When Mn3F8 (C2) is calculated with r2SCAN+U, the magnetic moment per atom is 1.18 μB per atom.
As measured, NH4Cl (solid, Pm-3m) has a formation enthalpy of -314.4 kJ/mol (298 K). We ran DFT (r2SCAN) on ammonium chloride phase III and found that its formation enthalpy is -0.66 eV per atom.
We ran DFT (r2SCAN) on Zn2CaF6 (C2/m) and found that its mass density is 3.88 g cm⁻³ and its cohesive energy per atom is 4.25 eV per atom.
We ran DFT (r2SCAN) on PtNiV (Cmcm) and found that its formation enthalpy is -0.41 eV per atom.
We ran DFT (r2SCAN) on Bi2Ni2Sb (P63/mmc) and found that its mass density is 10.06 g cm⁻³, its decomposition energy ΔEd (compound minus competing phases) is 8 meV per atom, its cohesive energy per atom is 3.38 eV per atom and its N(EF) is 0.36 per eV per atom.
When Cs3NiO2(O2)2 (P1) is calculated with r2SCAN+U, the mass density is 4.03 g cm⁻³ and the decomposition energy ΔEd (compound minus competing phases) is 9 meV per atom.
As measured, Cr2O3 (R-3c) has an ordered moment of 2.48 μB (for Cr, spherical neutron polarimetry). We ran r2SCAN+U on chromia (R-3) and found that its maximum local magnetic moment is 2.47 μB, its Js is 1.39 T and its energy by which FM order is favored over the best competing order is 7 meV per magnetic atom.
We ran HSEsol on Al2NaSbTe2 (I-4m2) and found that its magnetic moment per atom is 0.00 μB per atom.
We ran DFT (PBE) on lithium calcium germanate (Pmn21) and found that its formation enthalpy is -2.25 eV per atom.
We ran hybrid DFT (HSE06) on InHgCsF6 (Pmmm) and found that its calculated energy gap is 3.81 eV.
When hexagonal iron selenide is calculated with DFT (r2SCAN), the maximum local magnetic moment is 3.29 μB, the Js is 0.00 T, the abs((N_↑ − N_↓)/(N_↑ + N_↓)) at EF is 0.0 % and the energy by which FM order is favored over the best competing order is -179.3 meV per magnetic atom.
When YPt2Si (Pnma) is calculated with DFT (r2SCAN), the bulk elastic modulus is 156 GPa.
We ran DFT (r2SCAN) on CaGa2Bi2 (R-3m) and found that its magnetic moment per atom is 0.00 μB per atom.
We ran hybrid DFT (HSE06) on GaCaSiH (P3m1) and found that its calculated energy gap is 0.72 eV.
We ran r2SCAN+rVV10 on NiHgRb2Cl6 (R-3m) and found that its mass density is 4.09 g cm⁻³, its decomposition energy ΔEd (compound minus competing phases) is 41 meV per atom and its cohesive energy per atom is 3.04 eV per atom.
When GaAuSe2 (Ibam) is calculated with a Pourbaix diagram (r2SCAN+rVV10, with tabulated energies of ions and oxides), the maximum percentage of non-O, non-H atoms lost to dissolution or gas evolution at pH 1 from −0.7 to 0.7 V is 75 %, the Pilling–Bedworth ratio for the O-containing solids formed at the material's least stable point from −0.7 to 0.7 V at pH 1 is 0.0 and the maximum aqueous decomposition free energy ΔG_pbx between −0.7 and 0.7 V at pH 1 is 0.68 eV per atom.
We ran DFT (r2SCAN) on Lu2Ca2O5 (R3m) and found that its magnetic moment per atom is 0.00 μB per atom.
When TaRbN2 (I-42d) is calculated with DFT (PBE), the volume per atom is 20.2 Å³/atom.
When KLiYF5 (P21/c) is calculated with DFT (r2SCAN), the magnetic moment per atom is 0.00 μB per atom.
In the lab, TiBaSi3O9 (P-6c2) shows a density of 3.6 g/cm³ (benitoite, from specific gravity). When benitoite-type TiBaSi3O9 is calculated with DFT (r2SCAN), the mass density is 3.66 g cm⁻³, the decomposition energy ΔEd (compound minus competing phases) is -21 meV per atom and the cohesive energy per atom is 6.51 eV per atom.
When Rb5AuSn4 (Cc) is calculated with a learned potential, the MLIP-relaxed energy of the most stable alternative polymorph from a structure search relative to the MLIP-relaxed crystal is -10 meV per atom.
When HgTl3Br5 (I4/mcm) is calculated with r2SCAN+rVV10, the mass density is 7.08 g cm⁻³, the decomposition energy ΔEd (compound minus competing phases) is 26 meV per atom and the cohesive energy per atom is 2.50 eV per atom.
When RbWTe3 (P63/mmc) is calculated with DFT (r2SCAN), the formation enthalpy is -0.33 eV per atom.
In experiments on BN (hexagonal, P63/mmc), the formation enthalpy is -60.7 kcal/mol (298 K, combustion calorimetry). When boron nitride (P-6m2) is calculated with r2SCAN+rVV10, the formation enthalpy is -1.41 eV per atom.
We ran r2SCAN+U on RuCrBa2O6 (P-6m2) and found that its maximum local magnetic moment is 2.21 μB and its Js is 0.00 T.
We ran r2SCAN+rVV10 on AgRhP2Se6 (C2/c) and found that its mass density is 5.23 g cm⁻³, its decomposition energy ΔEd (compound minus competing phases) is 14 meV per atom and its cohesive energy per atom is 3.51 eV per atom.
When Al2Ti2O7 (Cm) is calculated with DFT (r2SCAN), the mass density is 3.76 g cm⁻³ and the cohesive energy per atom is 6.58 eV per atom.
We ran r2SCAN with independent particles and HSE06's gap, where absorption reaches 1 per μm on Pb2O3 (R-3c) (gap: HSE06, wavelength: 589, thickness: 500) (remark: by direct transitions alone, 0.30 eV above the indirect gap) and found that its photon energy at α = 1 × 10⁴ cm⁻¹ is 3.05 eV.
We ran DFT (r2SCAN) on Ce3Pt2 (R-3) and found that its volume per atom is 26.6 Å³/atom.
When lanthanum tantalate (C2/c) is calculated with hybrid DFT (HSE06), the formation enthalpy is -3.23 eV per atom.
Measurements on CaSiN2 (orthorhombic, Pbca) find an optical gap of 4.16 eV (powder, diffuse reflection spectrum). When calcium silicon nitride (P212121) is calculated with hybrid DFT (HSE06), the calculated minimum vertical gap between the valence and conduction bands is 5.50 eV.
We ran hybrid DFT (HSE06) on Cs2InNbSe4 (I-42m) and found that its calculated energy gap is 1.83 eV.